## HfGe2F8 (space group C2/m)
r2SCAN+D4 results
volume: 15.4 Å³ per atom

## Cd4OF6 (space group P42/nmc)
DFT-r2SCAN results
volume: 13.9 Å³ per atom
lab value: volume = 13.82 Å³/atom (293 K, diffraction)

## Ba2NiSn6 (space group Amm2)
DFT-r2SCAN results
volume: 30.3 Å³ per atom

## Ta4CoNi (space group I422)
DFT-r2SCAN results
volume: 15.4 Å³ per atom

## CoO2 (space group C2/m)
r2SCAN+U results
volume: 10.5 Å³ per atom
lab value: CoO2 (Cm): volume = 10.12 Å³/atom (diffraction)

## ScRhSi (space group Pnma)
r2SCAN+rVV10 results
volume: 15.8 Å³ per atom

## Zr8BN7 (space group Fm-3m)
DFT-r2SCAN results
volume: 12.4 Å³ per atom

## HgCd7Zn8Se8S8 (space group P1)
DFT-r2SCAN results
volume: 24.0 Å³ per atom